First-principles data

With r²SCAN, we obtain for AlCuGe<sub>2</sub>As<sub>4</sub> (space group I-42m) a volume of 22.2 A^3/atom.

With r²SCAN, we obtain for Sc4MgZrSi4 (space group P4/m) a volume of 19.0 A^3/atom.

With HSE, we obtain for Ti<sub>2</sub>BaN<sub>2</sub>Se<sub>2</sub> (space group Immm) a volume of 18.3 A^3/atom.

Calculations on RbSbSiS4 (space group P21) with GGA-PBE yield a volume of 29.0 A^3/atom.

With GGA-PBE, we obtain for W<sub>2</sub>Si<sub>2</sub>N<sub>5</sub> (space group P3m1) a volume of 11.1 A^3/atom.

With r²SCAN, we obtain for AlFe<sub>3</sub>Ge<sub>2</sub> (space group P6/mmm) a volume of 14.7 A^3/atom.

With r2SCANh, we obtain for NbCs<sub>2</sub>OCl<sub>5</sub> (space group I4mm) a volume of 30.5 A^3/atom.

Calculations on CsFeSe2 (space group C2) with r²SCAN yield a volume of 31.1 A^3/atom.

Calculations on RuMnO<sub>4</sub> (space group I4<sub>1</sub>md) with r2SCAN+U yield a volume of 10.0 A^3/atom.

Calculations on Ni<sub>2</sub>Ta<sub>2</sub>Ti<sub>3</sub>B<sub>11</sub> (space group Imm2) with r²SCAN yield a volume of 9.0 A^3/atom.

With optB86b-vdW, we obtain for ThRhSb (space group F-43m) a volume of 24.9 A^3/atom.

With r²SCAN, we obtain for GdBiTe (space group P4/nmm) a volume of 30.4 A^3/atom.

In the lab, BeLiN (P21/c) shows a volume of 8.58 Å³/atom (diffraction). With r2SCAN+rVV10, we obtain for BeLiN (space group Pnma) a volume of 8.6 A^3/atom.

With r2SCAN+U+rVV10, we obtain for LiMnCl4 (space group Fdd2) a volume of 20.8 A^3/atom.

With r²SCAN, we obtain for Mo4NiB3 (space group I4/mcm) a volume of 11.0 A^3/atom.

With r²SCAN, we obtain for NiRb<sub>2</sub>As<sub>2</sub> (space group Pnma) a volume of 30.2 A^3/atom.

Calculations on TaTiLaO<sub>6</sub> (space group C2) with r²SCAN yield a volume of 12.8 A^3/atom.

When Fe2SiO4 (Fd-3m) is measured, the volume is 9.98 Å³/atom (296 K, diffraction). Calculations on γ-Fe<sub>2</sub>SiO<sub>4</sub> with HSE yield a volume of 10.0 A^3/atom.

Calculations on SnRh<sub>2</sub>Np (space group Fm-3m) with r²SCAN yield a volume of 18.7 A^3/atom.

With r²SCAN, we obtain for WInO<sub>4</sub> (space group P-1) a volume of 11.9 A^3/atom.

Calculations on SrSiF<sub>6</sub> (space group P4<sub>2</sub>/mcm) with r²SCAN yield a volume of 12.5 A^3/atom.

In experiments on LiF (Fm-3m), the volume is 8.17 Å³/atom (diffraction). With HSE, we obtain for LiF (space group P6<sub>3</sub>/mmc) a volume of 8.1 A^3/atom.

With r²SCAN, we obtain for PtMgLi<sub>2</sub>Si (space group R3m) a volume of 15.0 A^3/atom.

With r²SCAN, we obtain for K5AlO4 (space group P-4m2) (no spin) a volume of 19.2 A^3/atom.

Calculations on Pd<sub>2</sub>LaLi<sub>2</sub> (space group I4/mmm) with GGA-PBEsol yield a volume of 19.0 A^3/atom.

Calculations on CrFeO<sub>3</sub>F<sub>3</sub> (space group C2/m) with GGA-PBE yield a volume of 19.6 A^3/atom.

Experiment gives Mg2BO3F (Pnma) a volume of 9.69 Å³/atom (diffraction). Calculations on Mg<sub>2</sub>BO<sub>3</sub>F (space group Pnma) with PBE0 yield a volume of 9.7 A^3/atom.

With r²SCAN, we obtain for ZnSr<sub>2</sub>O<sub>2</sub>Cl<sub>2</sub> (space group I4/mmm) a volume of 18.0 A^3/atom.

With r2SCAN+rVV10, we obtain for AgTcF7 (space group P-1) a volume of 15.0 A^3/atom.

With r²SCAN, we obtain for Sr2NF (space group Fd-3m) a volume of 18.8 A^3/atom.

Calculations on Ru<sub>2</sub>Mo<sub>3</sub>B<sub>2</sub>C<sub>2</sub> (space group R3m) with r²SCAN yield a volume of 10.9 A^3/atom.

As measured, HfSiS (P4/nmm) has a volume of 16.52 Å³/atom (diffraction). Calculations on HfSiS (space group P4/nmm) (no spin) with r²SCAN yield a volume of 16.6 A^3/atom.